{"compound": "orthorhombic FeS2", "method": "DFT-PBEsol", "V/N [Å3/atom]": 13.0, "experimental value": "volume 13.61 Å³/atom (diffraction)"}
{"compound": "fully lithiated graphite (LiC6)", "system": "under biaxial strain of -1.5% in the (0001) plane", "method": "PET-OMAD-S (machine-learned potential)", "V/N [Å3/atom]": 8.2}
{"compound": "monoclinic Hf3ZrS6Se2", "space_group": "No. 6", "system": "under biaxial strain of +1.5% in the (001) plane", "method": "PET-MAD-S 1.6+D3(BJ) (machine-learned potential)", "V/N [Å3/atom]": 23.6}
{"compound": "cubic AgCo2Sn", "space_group": "No. 216", "method": "DFT-PBE", "V/N [Å3/atom]": 15.2}
{"compound": "tetragonal Ge2InTaO6", "space_group": "No. 123", "method": "DFT-PBE", "V/N [Å3/atom]": 13.5}
{"compound": "NbAg", "space_group": "Pmma", "method": "DFT-r2SCAN", "V/N [Å3/atom]": 17.3}
{"compound": "orthorhombic Au2PbPSb", "space_group": "No. 38", "system": "uniaxial strain ε = +3.6% along [010]", "method": "DFT-PBEsol", "V/N [Å3/atom]": 25.9}
{"compound": "hexagonal CoAg", "space_group": "No. 187", "method": "DFT-PBEsol", "V/N [Å3/atom]": 13.8}
{"compound": "Ba2PTaO6", "space_group": "P4/mmm", "method": "DFT-r2SCAN", "V/N [Å3/atom]": 13.6}
{"compound": "Ti3SiO8", "space_group": "C2/m", "system": "+1.6% biaxial strain in the (001) plane", "method": "rigid-ion Morse (force field)", "V/N [Å3/atom]": 10.1}
{"compound": "Ba2PbSnF8", "space_group": "P4mm", "method": "PET-MAD-S 1.6+D3(BJ) (machine-learned potential)", "V/N [Å3/atom]": 17.2}
{"compound": "orthorhombic BaTiO3", "system": "P = 10 GPa", "method": "MACE-MPA-0 (machine-learned potential)", "V/N [Å3/atom]": 12.5, "experimental value": "BaTiO3 (Amm2) at ambient pressure: volume 12.87 Å³/atom (diffraction)"}
{"compound": "rhombohedral CaAl2HfO6", "space_group": "No. 155", "system": "P = 10 GPa", "method": "DFT-r2SCAN", "V/N [Å3/atom]": 9.3}
{"compound": "monoclinic GeSiO4", "space_group": "No. 5", "system": "under biaxial strain of -0.75% in the (001) plane", "method": "rigid-ion Morse (force field)", "V/N [Å3/atom]": 17.2}
{"compound": "B2 NiAl", "space_group": "No. 221", "method": "PET-OMAD-S (machine-learned potential)", "V/N [Å3/atom]": 11.7, "experimental value": "volume 11.96 Å³/atom (diffraction)"}
{"compound": "cubic IrAgO3", "space_group": "No. 227", "method": "DFT (LDA)", "V/N [Å3/atom]": 12.2}
{"compound": "tetragonal HfO2", "space_group": "No. 137", "system": "under biaxial strain of -1.5% in the (110) plane", "method": "DFT-PBE", "V/N [Å3/atom]": 11.0, "experimental value": "unstrained HfO2 (P21/c): volume 11.53 Å³/atom (diffraction)"}
{"compound": "cubic CaLaAl2O6", "space_group": "No. 225", "method": "DFT-PBE", "V/N [Å3/atom]": 10.8}
{"compound": "orthorhombic TiVSi4", "space_group": "No. 22", "system": "under biaxial strain of +2% in the (100) plane", "method": "DFT-r2SCAN", "V/N [Å3/atom]": 13.7}
{"compound": "trigonal TaNb2N3", "space_group": "No. 164", "system": "P = 2.5 GPa", "method": "MACE-MPA-0 (machine-learned potential)", "V/N [Å3/atom]": 11.0}
{"compound": "trigonal Ge2Ga2Te5", "space_group": "No. 164", "system": "under biaxial strain of +1.2% in the (0001) plane", "method": "r2SCAN+rVV10", "V/N [Å3/atom]": 27.2}
{"compound": "hexagonal TaGe2", "space_group": "No. 180", "system": "under biaxial strain of -1.5% in the (10-10) plane", "method": "PET-MAD-S 1.6 (machine-learned potential)", "V/N [Å3/atom]": 15.6, "experimental value": "unstrained TaGe2 (P6222): volume 15.79 Å³/atom (diffraction)"}
{"compound": "CsCl-type CoSi", "method": "DFT (LDA)", "V/N [Å3/atom]": 10.1}
{"compound": "defect chalcopyrite CdAl2S4", "space_group": "No. 82", "system": "under biaxial strain of +2.4% in the (110) plane", "method": "PET-MAD-S 1.6 (machine-learned potential)", "V/N [Å3/atom]": 23.5, "experimental value": "unstrained CdAl2S4 (I-4): volume 22.82 Å³/atom (diffraction)"}